* AuAlSe₂ [Pmn2₁]: PBE+D3(BJ) calculated smallest valence-to-conduction band gap at the same k-point 0.396 eV
* BN [P6̄m2], Si replacing N (site 2 of 2), sublattice concentration 1/18: rev-vdW-DF2 substitution energy E_sub 8.54 eV
* Ga₃AlN₄ [P4̄3m], neutral Al-on-Ga antisite, supercell of 32 atoms: AM05 calculated max. energy gap near E_F 2.546 eV, calculated gap between the highest occupied and lowest unoccupied levels 2.546 eV; vs measured: Ga3AlN4 (alloy, P63mc): band gap 3.95 eV (film, 106 nm, 300 K, spectroscopic ellipsometry)
* (010) HfTiO₄ surface [Pc], 10.0 Å slab: vdW-DF-cx VBM depth below vacuum 7.34 eV
* (100) Ti₂W₃ surface [C2/m], 19.3 Å slab: GGA-PBE work function 3.95 eV
* (001) ullmannite-type PdSbS surface, 12.5 Å slab: r2SCAN meta-GGA VBM depth below vacuum 4.96 eV
* LiLaTi₂O₆ [Pmm2], Nb replacing Ti, sublattice concentration 1/8: GGA-PBEsol substitution energy E_sub 1.44 eV
* half-Heusler NiMnSb [F4̄3m], neutral vacancy on the Ni sublattice, 24 atoms per supercell, pure elements as reference: GGA-PBE formation energy 1.15 eV
* TaW₂, (101̄0)-oriented slab, ≈8-Å-thick layer, film plane {211} in the underlying cubic frame: vdW-DF-cx calculated bandgap energy 0.00 eV
* (110) B2 CsI surface, 12.7 Å slab: RPBE+D3(BJ) EA 1.23 eV; vs measured: CsI (Pm-3m): electron affinity 0.1 eV
* (100) TiSnAs₂Te₂ surface [Imm2], 5.5 Å slab: GGA-PBE work function 4.67 eV
* HfIr3 [Pm-3m]: GGA-PBE a-axis length 3.964 Å; vs measured: a = 3.926 Å (diffraction)